First-principles data

Measurements on CaFeO3 (Pnma) find an ordered moment of 3.5 μB (for Fe, the larger of two Fe moments, in a spiral model, at 15 K, by neutron diffraction, on a powder). optB88-vdW predicts that cubic perovskite calcium ferrate(IV) has a density of electronic states g(E) within roughly 0.2 eV on either side of the Fermi level of 0.244 states/eV per atom, a spin polarisation in the vicinity of the Fermi level of -37.09 % and a largest local magnetic moment (spin contribution) of 2.676 μ_B.

DFT (LDA) predicts that antiperovskite La3InO [Pm-3m] has a density of electronic states g(E) within roughly 0.2 eV on either side of the Fermi level of 0.544 states/eV per atom.